Rb3Y4Cu6O4I13 [Pmma] was studied in DFT-r2SCAN, where its bulk modulus equals 16 GPa.
Within DFT-r2SCAN, ZrSi2-type LuGe2 (substrate: Ge(001)) is found to have a strain at the best simple match to Ge(001) of 4.4 % and a smallest cell that fits Ge(001) within 2% of 64 Å².
Within r2SCAN+rVV10, BiRuO5 [P1] is found to have a volume of 15.8 Å³/atom.
B1 Cs3 Ga2 S4 Te2 [C2/c] was studied in r2SCAN+rVV10, where its volume equals 32.5 Å³/atom.
ordered Hg0.5Zn0.5SnP2 [I-4] was studied in r2SCAN+rVV10, where its volume equals 23.7 Å³/atom.
The (001) surface of Na3Ta8N12 [C2/m] was studied in learned potential, on a structure that it relaxed and DFT didn't, where its adsorption energy of O by a learned potential, on a structure that it relaxed and DFT didn't equals -0.46 eV.
P on S's site in K2S [Fm-3m] was studied in derived from HSE06, and from the study of a defect (r2SCAN+rVV10, against HSE06's band edges), where its distance of the dopant's acceptor level from the nearer band edge equals 1.03 eV.
Within DFT-HSE06, TlDyO2 (thallium dysprosium oxide) [R-3m] (remark: 4f moments left out) is found to have a magnetic moment of 0.00 μB/atom.
diamond cubic Si was studied in DFT-r2SCAN, where its volume equals 20.2 Å³/atom. Experiment gives it a volume of 20.02 Å³/atom (298 K, diffraction).
Within DFT-r2SCAN, Pb2SnO6 [P42/mnm] is found to have a shear modulus of 64 GPa and a Young's modulus of 169 GPa.
a (100)-oriented Al3 Ge1 P2 surface [I-4m2] was studied in DFT-PBEsol, where its surface energy equals 0.89 J/m2.
Within DFT-r2SCAN, LaBi12Sc11O36 (lanthanum bismuth scandium oxide) [P1] is found to have a magnetic moment of 0.00 μB/atom.